Simulation summary

Crystal	Symmetry	System	Method	Volume [Å³ per atom]	experiment
CaWO4	I4_1/a	-3% [001] uniaxial strain	SevenNet-l3i5 (machine-learned potential)	13.4	unstrained CaWO4 (I41/a): volume = 13.03 Å³/atom (diffraction)
TaNb2Au6	R-3m	at 2 GPa	r²SCAN	17.0	-